Calculated properties

formula; space group; lab value; functional; atomic volume [Å3/atom]
Pb2S6ScTa; C2/m, No. 12; -; GGA-PBE; 23.2
As2In3N; P3m1, No. 156; -; PET-MAD-S 1.6 (machine-learned potential); 23.7
HfO2; Pbca; volume = 11.04 Å³/atom (diffraction); GGA-PBE; 11.7
AlPb2NbO6; Pmm2; -; r²SCAN; 12.3
SiNi3; Pm-3m; -; MACE-MPA-0 (machine-learned potential); 10.8
K2WCl6; Fm-3m; -; LDA; 23.1
Li7ZrO6; R3; -; GGA-PBEsol; 9.6
ordered Sc0.5Al0.5N; P4/mmm, No. 123; -; GGA-PBE; 10.2
TbYNi4; F-43m; -; GGA-PBEsol; 14.6
Ir2TiW; P4/mmm, No. 123; -; MACE-MPA-0 (machine-learned potential); 14.9
Al3As6Ga2In; P31m, No. 157; -; r²SCAN; 23.7
body-centered cubic molybdenum; -; volume = 15.58 Å³/atom (diffraction); GGA-PBE; 15.9